DFT results

Q: What does r2SCANh give for beta-Si3N4 (space group P63/m) (-2.25% uniaxial strain along [11-20], other dimensions held)?
A: The calculated lowest direct band-gap energy E_dir is 5.974 eV.
Experimentally, unstrained Si3N4 (cubic spinel, Fd-3m) has a band gap of 4.8 eV (powder, soft X-ray absorption and emission spectroscopy).

Task: estimate the hybrid DFT (HSE06) result for MnRh2 (space group C2/m) (remark: not the ground state).
Answer: calculated band gap 0.0 eV